First-principles data

With r2SCAN+rVV10, we obtain for Ag2HgSnTe2S2 (C2, monoclinic) an atomic volume of 28.2 Å³ per atom. Calculations on monoclinic Zn$_{12}$W$_{11}$MoO$_{48}$ (C2) with r2SCANh yield an atomic volume of 10.9 Å³ per atom. With r2SCAN+rVV10, we obtain for monoclinic CsAuSnTe$_{3}$ (C2/m) a magnetic moment per atom of 0.00 μB/atom. Calculations on hexagonal Nd$_{5}$Si$_{3}$C (P6$_{3}$/mcm) with r2SCAN yield an atomic volume of 25.2 Å³ per atom. With r2SCAN, we obtain for the (101) facet of orthorhombic CuGaSeS (I2$_{1}$2$_{1}$2$_{1}$) a surface energy σ of 0.51 J m⁻². With r2SCAN, we obtain for interstitial Pd in Ruddlesden-Popper Ba2ZrO4 (I4/mmm) a Pd–host binding energy for a single guest atom of -2.87 eV, a ΔV$_{rel}$(Pd_i) of 16.1 Å^3 and a change in total magnetic moment of the cell on adding one Pd atom of 0.00 μB. Calculations on arsenopyrite-type RuSbTe with HSE06 yield a calculated minimum direct band gap of 1.58 eV. Measurements on RuSbTe (P21/c) find a band gap of 0.5 eV. Calculations on monoclinic Pd$_{6}$CdZn$_{3}$ (P2$_{1}$/m) with r2SCAN yield a density ρ of 10.67 g cm⁻³, an E$_{compound}$ − E$_{competing}$ phases of 10 meV atom⁻¹, a cohesive energy per atom of 3.51 eV atom⁻¹ and a DOS at the Fermi level of 0.25 per eV per atom. With r2SCAN, we obtain for Nb5Pt3 (Cmmm) a density ρ of 12.97 g cm⁻³, an E$_{compound}$ − E$_{competing}$ phases of 75 meV atom⁻¹, a cohesive energy per atom of 6.66 eV atom⁻¹ and a DOS at the Fermi level of 0.70 per eV per atom. Calculations on the (110) facet of B20-type MnGe with r2SCAN yield a surface energy σ of 0.87 J m⁻². With the study of a defect (r2SCAN+rVV10, along one configuration coordinate), we obtain for a potassium atom occupying an antimony lattice site in triclinic Sb$_{16}$Se$_{21}$S$_{3}$ (P-1) a defect electron-phonon coupling strength (Huang-Rhys S) of 93.7. With r2SCAN, we obtain for scheelite-type NaYMo$_{2}$O$_{8}$ (I-4) a shear modulus of 40 GPa and a Young's modulus of 104 GPa. Calculations on orthorhombic K$_{4}$Sn$_{3}$Se$_{8}$ (Ccce) with r2SCAN yield an ε$_{elec}$ from r2SCAN of 5.08. With r2SCAN, we obtain for Zn4Se3S (P-43m) a density ρ of 5.02 g cm⁻³, an E$_{compound}$ − E$_{competing}$ phases of 7 meV atom⁻¹ and a cohesive energy per atom of 2.93 eV atom⁻¹. With r2SCAN, we obtain for the (0001) surface of Bi15Sc16HfS48 (R3) a surface energy σ of 0.46 J m⁻². Calculations on the (110) facet of cubic Ho$_{2}$Mn$_{2}$O$_{7}$ (Fd-3m) (on: cation) with r2SCAN (remark: with the H2O split) yield an E$_{ads}$ (H$_{2}$O, metal/metalloid ion site) of -2.89 eV and an adsorption energy difference (H$_{2}$O minus NH$_{3}$) at a metal or metalloid cation site of -1.75 eV. Calculations on rhombohedral RbMn$_{4}$Se$_{8}$ (R-3m) with r2SCAN+U (remark: the magnetic order is undecided) yield a magnetic moment per atom of 1.00 μB/atom. Calculations on tetragonal LiCuIn$_{2}$Te$_{4}$ (I-4) with r2SCAN yield a formation energy per atom of -0.57 eV atom⁻¹. With r2SCAN, we obtain for cubic Y$_{31}$NbAg$_{32}$ (Im-3m) a density ρ of 6.92 g cm⁻³, an E$_{compound}$ − E$_{competing}$ phases of 24 meV atom⁻¹, a cohesive energy per atom of 3.82 eV atom⁻¹ and a DOS at the Fermi level of 0.58 per eV per atom. Calculations on rhombohedral Li$_{24}$RuNb$_{7}$O$_{32}$ (R3m) with PBE0 (remark: the magnetic order is undecided) yield a magnetic moment per atom of 0.05 μB/atom. With r2SCAN, we obtain for the (110) facet of orthorhombic Mo$_{2}$C (Pbcn) a surface energy σ of 2.99 J m⁻². Calculations on trigonal In$_{2}$Ga$_{4}$O$_{9}$ (P-3c1) with HSE06 yield a calculated energy gap of 3.68 eV. With r2SCAN+rVV10, we obtain for monoclinic InNb$_{3}$O$_{9}$ (P2$_{1}$) a density ρ of 5.75 g cm⁻³, an E$_{compound}$ − E$_{competing}$ phases of 58 meV atom⁻¹ and a cohesive energy per atom of 6.42 eV atom⁻¹. With r2SCAN, we obtain for a neutral germanium vacancy in tetragonal In$_{2}$GeTe (I-42d) (in the germanium-rich limit) a defect formation enthalpy ΔH$_{f}$ of 1.77 eV. With r2SCAN, we obtain for the (001) facet of orthorhombic Y$_{7}$Al$_{2}$Te$_{2}$ (Imm2) a surface energy σ of 0.85 J m⁻². Calculations on a neutral Al vacancy in CaPt2AlSi (P4/nmm) (Al-rich) with r2SCAN yield a defect formation enthalpy ΔH$_{f}$ of 2.28 eV. With r2SCAN+rVV10, we obtain for the (103) surface of RaY2O2 (I4/mmm) a WF of 2.72 eV. Calculations on orthorhombic CaTiO$_{3}$ (Amm2) with HSE06 yield a calculated energy gap of 3.59 eV. In experiments on CaTiO3 (Pnma), the band gap is 3.2 eV (powder, 295 K, UV-vis absorption). Calculations on Hf3CN2 (Immm) with PBEsol yield a bulk elastic modulus of 272 GPa. Calculations on rhombohedral SrNi$_{4}$O$_{8}$ (R-3m) with r2SCAN+U+rVV10 yield a magnetic moment per atom of 0.00 μB/atom. With r2SCAN, we obtain for monoclinic Ca$_{2}$V$_{3}$O$_{8}$ (C2/m) (remark: the magnetic order is undecided) a maximum local magnetic moment of 0.80 μB, a volume magnetization μ$_{0M}$ of 0.22 T and an energy change from FM to the most stable non-FM ordering of 1 meV per magnetic atom. With an optimally tuned hybrid (PBE-based), we obtain for rhombohedral PbTi$_{4}$(PO$_{4}$)$_{6}$ (R-3) a tuned short-range Fock exchange fraction α of 30.2 % and a Wannier spread Ω of the orbital used for tuning of 1.67 Å².